{"formula": "CoNi", "sg": "R-3m", "xc": "r²SCAN", "near-Fermi-level density of states (DOS, window half-width ≈ 0.2 eV) [states/eV per atom]": 1.006, "Fermi velocity averaged over the Fermi surface [10⁵ m/s]": 3.788, "electron spin polarization in an energy window around EF [%]": -73.76, "highest spin moment of any atom [μ_B]": 1.875, "experimental value": "CoNi (alloy, Fm-3m): ordered moment 1.8 μB (for Co, neutron diffuse scattering)"}
{"formula": "WN", "sg": "#194", "case": "under biaxial strain of -4.5% in the (0001) plane", "xc": "PET-OMat-S (machine-learned potential)", "mean atomic volume [Å3/atom]": 9.6, "experimental value": "unstrained WN (P-6m2): volume 10.23 Å³/atom (diffraction)"}
{"formula": "MnI2", "case": "sheet, uniaxially strained by +1% along a shortest lattice vector", "xc": "GGA-PBEsol", "electron affinity [eV]": 4.21}
{"formula": "Cu2PbNP", "sg": "#123", "xc": "GGA-PBE", "mean atomic volume [Å3/atom]": 16.4}
{"formula": "TaNbCo6", "sg": "#123", "xc": "PET-OMat-S (machine-learned potential)", "remark": "without LO-TO splitting", "top zone-centre optical mode [1/cm]": 246}
{"formula": "Li3Hg", "sg": "Pm-3m", "xc": "GGA-PBEsol", "near-Fermi-level density of states (DOS, window half-width ≈ 0.2 eV) [states/eV per atom]": 0.365, "Fermi velocity averaged over the Fermi surface [10⁵ m/s]": 8.214, "VRH shear modulus G [GPa]": 13.70, "polycrystalline Young's modulus (Hill) [GPa]": 35.19, "c11 [GPa]": 35.83, "c12 [GPa]": 22.86}
{"formula": "PbSnI6", "sg": "#146", "xc": "GW (G₀W₀@PBE)", "calculated bandgap [eV]": 1.67}
{"formula": "HfTi2Nb3N6", "sg": "#12", "case": "[001] axis strained uniaxially by +1%", "xc": "SevenNet-0 (machine-learned potential)", "mean atomic volume [Å3/atom]": 10.8}
{"formula": "Ag6SiWO8", "sg": "#146", "xc": "GGA-PBE", "formation energy from the elements [eV per atom]": -1.07}
{"formula": "NaNbS2", "sg": "P63/mmc", "case": "-1.2% biaxial strain in the (10-10) plane", "xc": "GGA-PBE", "lattice parameter c [Å]": 14.09, "density [g cm⁻³]": 4.214, "mean nearest-neighbour distance [Å]": 2.572, "shortest Nb–X distance (X in the first shell) [Å]": 2.500, "maximum distance from Nb to its first-shell neighbors [Å]": 2.514, "perpendicular strain ε⊥ along the (10-10) normal [%]": 0.661, "experimental value": "unstrained NaNbS2 (P63/mmc): a = 3.366, c = 14.52 Å (diffraction)"}
{"formula": "Ga2TeSe", "sg": "#164", "case": "ε_biax = +2% in the (0001) plane, all other strains zero", "xc": "HSE06@PBE", "calculated Eg (direct) [eV]": 0.716, "experimental value": "GaTe0.5Se0.5 (alloy, monoclinic, C2/m): band gap 1.8 eV (nanostructure, photoluminescence)"}
{"formula": "Fe6PtCo", "sg": "#123", "xc": "MACE-MPA-0 (machine-learned potential)", "mean atomic volume [Å3/atom]": 12.4}
{"formula": "PtNiGe", "sg": "#6", "case": "[001] axis strained uniaxially by -2%", "xc": "GGA-PBEsol", "near-Fermi-level density of states (DOS, window half-width ≈ 0.2 eV) [states/eV per atom]": 0.277, "strain energy [meV per atom]": 1.786, "uniaxial normal stress (compression negative) [GPa]": -1.901}
{"formula": "Ta5NbRu6", "sg": "#12", "case": "external pressure of 4 GPa", "xc": "r²SCAN", "lattice constant a [Å]": 12.88, "b lattice parameter [Å]": 4.294, "lattice parameter c [Å]": 8.019, "density [g cm⁻³]": 14.22, "mean nearest-neighbour distance [Å]": 2.691, "shortest Ru–X distance (X in the first shell) [Å]": 2.646}
{"formula": "CdInAlO4", "sg": "#74", "case": "under biaxial strain of +1.2% in the (001) plane", "xc": "GGA-PBE", "lattice constant a [Å]": 6.168, "b lattice parameter [Å]": 6.511, "lattice parameter c [Å]": 8.849, "density [g cm⁻³]": 5.948, "mean nearest-neighbour distance [Å]": 2.028, "shortest O–X distance (X in the first shell) [Å]": 1.929}
{"formula": "AlBN2", "sg": "#156", "xc": "r²SCAN", "electron effective mass [m_0]": 0.49}
{"formula": "Al4PAs3", "sg": "#38", "xc": "GGA-PBE", "electron effective mass [m_0]": 0.31}
{"formula": "Ti3Pt2CuAl6", "sg": "#44", "xc": "EAM (force field)", "remark": "without LO-TO splitting", "top zone-centre optical mode [1/cm]": 304}
{"formula": "Pt2Pd2GeSi3", "sg": "#6", "case": "[100] axis strained uniaxially by -2.4%", "xc": "CHGNet 0.3.0 (machine-learned potential)", "strain energy [meV per atom]": 1.280, "uniaxial normal stress (compression negative) [GPa]": -1.400}
{"formula": "CdHg4S5", "sg": "#44", "xc": "PBE0", "calculated bandgap [eV]": 1.24}
{"formula": "Si4GeSn3", "sg": "#3", "xc": "r²SCAN", "mean atomic volume [Å3/atom]": 25.5}
{"formula": "ZrO2", "sg": "#137", "xc": "GW (G₀W₀@PBE)", "calculated Eg (direct) [eV]": 5.692, "experimental value": "ZrO2 (tetragonal, P42/nmc): smallest direct gap 5.87 eV (film, nanostructure, 5 nm layers in Al2O3 nanolaminate, Al2O3 absorption subtracted, optical transmission and reflection)"}
{"formula": "ZnSiO3", "sg": "#44", "case": "under biaxial strain of -1% in the (010) plane", "xc": "PET-OMat-S (machine-learned potential)", "mean atomic volume [Å3/atom]": 8.9, "experimental value": "unstrained ZnSiO3 (C2/c): volume 11.05 Å³/atom (diffraction)"}
{"formula": "Ge4Si3", "sg": "R3m", "case": "-3.6% biaxial strain in the (0001) plane", "xc": "PET-MAD-S 1.6 (machine-learned potential)", "mean atomic volume [Å3/atom]": 20.4}
{"formula": "TaSTe", "sg": "R3m", "xc": "r2SCAN+D3(BJ)", "density [g cm⁻³]": 8.137, "mean nearest-neighbour distance [Å]": 2.576, "lattice constant a [Å]": 3.496, "lattice parameter c [Å]": 19.70, "avg. NN distance at the Ta site (3 neighbors) [Å]": 2.468}
{"formula": "KCaCO3F", "sg": "#187", "xc": "GGA-PBEsol", "calculated bandgap [eV]": 4.55}
{"formula": "Ba3O2Se", "sg": "#139", "xc": "PW91", "remark": "doubtful", "hole eff. mass (directional harmonic avg.) [m_0]": 0.941}
{"formula": "CaCeZr2O7", "sg": "#74", "xc": "MACE-MPA-0 (machine-learned potential)", "mean atomic volume [Å3/atom]": 13.9}
{"formula": "NbMoC2", "sg": "#123", "xc": "WC", "formation energy from the elements [eV per atom]": -0.28}
{"formula": "GaAl2N3", "sg": "#71", "case": "ε = +1.6% along [100], all other strain components zero", "xc": "r²SCAN", "hole eff. mass (directional harmonic avg.) [m_0]": 0.708}
{"formula": "InGaAl2N4", "sg": "P-42m", "xc": "PW91", "mean atomic volume [Å3/atom]": 12.1}
{"formula": "InGaSSe", "case": "sheet, +1% biaxial strain in its plane", "xc": "GLLB-SC", "hole eff. mass (directional harmonic avg.) [m_0]": 2.942}